| Compound | Symmetry | Case | Method | Remark | Result | observed |
|---|---|---|---|---|---|---|
| MnP-type platinum silicide | - | +3% (100) biaxial strain | HSE06 | - | calculated band gap 0.00 eV | unstrained PtSi (B31, Pnma): band gap = 0 eV (a metal, no gap) |
| BrCl5K3Lu | #1 | - | r2SCAN | - | mean electron effective mass 0.47 electron masses | - |
| AgBaBiSr | #216 | +1.5% (111) biaxial strain | AM05 | - | volume 34.4 Å³ per atom | - |
| Ag2AuCu3In3Y3 | #44 | - | HSE12s | - | calculated band gap 0.00 eV | - |
| CrF6Hg | #148 | - | r2SCAN | - | volume 13.5 Å³ per atom | volume = 13.54 Å³/atom (diffraction) |
| KLi4Nb2S8Tl | #6 | - | HSE06 | - | calculated band gap 3.42 eV | - |
| Ca3NSb | #194 | - | PET-MAD-S 1.6 (machine-learned potential) | - | formation energy -1.22 eV per atom | - |
| NiRh2Zn3 | #123 | - | SevenNet-0 (machine-learned potential) | - | elastic constant C44 80.76 GPa; Poisson's ratio (Hill average) 0.356; longitudinal speed of sound in a polycrystal 5.150 km/s; transverse speed of sound in a polycrystal 2.434 km/s; elastic Debye temperature 342.8 K | - |
| CdPb6S7 | #139 | - | PET-OMAD-S (machine-learned potential) | - | elastic constant C44 8.29 GPa; Poisson's ratio (Hill average) 0.308; longitudinal speed of sound in a polycrystal 3.240 km/s; transverse speed of sound in a polycrystal 1.707 km/s; elastic Debye temperature 194.2 K | - |
| Pb2C | I-4m2 | - | MACE-MPA-0 (machine-learned potential) | without LO-TO splitting | highest zone-center phonon frequency 401 cm⁻¹ | - |
| Hg4Mg2S3Se3 | #1 | - | evGW0@r2SCAN | - | calculated band gap 1.33 eV | - |
| AlGaSe3TeZn | #1 | - | GW (G0W0 from r2SCAN) | - | calculated band gap 2.96 eV | - |
| K2Na2O4Sn | #12 | - | r2SCAN | - | lowest optical phonon at the zone centre (negative if imaginary) 116.5 cm⁻¹; mean electronic relative permittivity 3.147; long-wavelength refractive index (mean over directions) 1.774 | - |
| Al2Cu2SeTe3 | #5 | - | PBEsol+D3(BJ)+SOC | - | calculated band gap 0.80 eV | - |
| FO4RuSr | #12 | - | LDA | - | volume 18.0 Å³ per atom | - |
| AgGaHg2Te4 | #121 | - | AM05 | - | calculated band gap 0.00 eV | - |
| Au2InPd | #123 | - | PBEsol | - | elastic Debye temperature 188.1 K | - |
| Mg3O4Zn | #47 | -3% [010] uniaxial strain | PET-OMAD-S+D3(BJ) (machine-learned potential) | - | volume 9.1 Å³ per atom | - |
| GeSSb2 | #122 | - | PBEsol | without LO-TO splitting | highest zone-center phonon frequency 193 cm⁻¹ | - |
| AlMnSn | #107 | - | r2SCAN | - | elastic constant C33 204.5 GPa; elastic constant C44 125.9 GPa; Poisson's ratio (Hill average) 0.226; longitudinal speed of sound in a polycrystal 6.012 km/s; transverse speed of sound in a polycrystal 3.576 km/s; elastic Debye temperature 476.2 K | - |
| MgN4Si2Zn | #82 | - | PBEsol | - | volume 10.4 Å³ per atom | - |
| CMoTi | #157 | - | MS1 | doubtful: it includes the strain energy of another functional's geometry | formation energy -0.47 eV per atom | - |
| CaMgNi4 | F-43m | - | r2SCAN | - | density of states within about 0.2 eV of the Fermi level 1.039 states/eV per atom | - |
| HfTiSe4 | P2/m | - | r2SCAN+D3(BJ) | - | lowest optical phonon at the zone centre (negative if imaginary) -47.97 cm⁻¹ | - |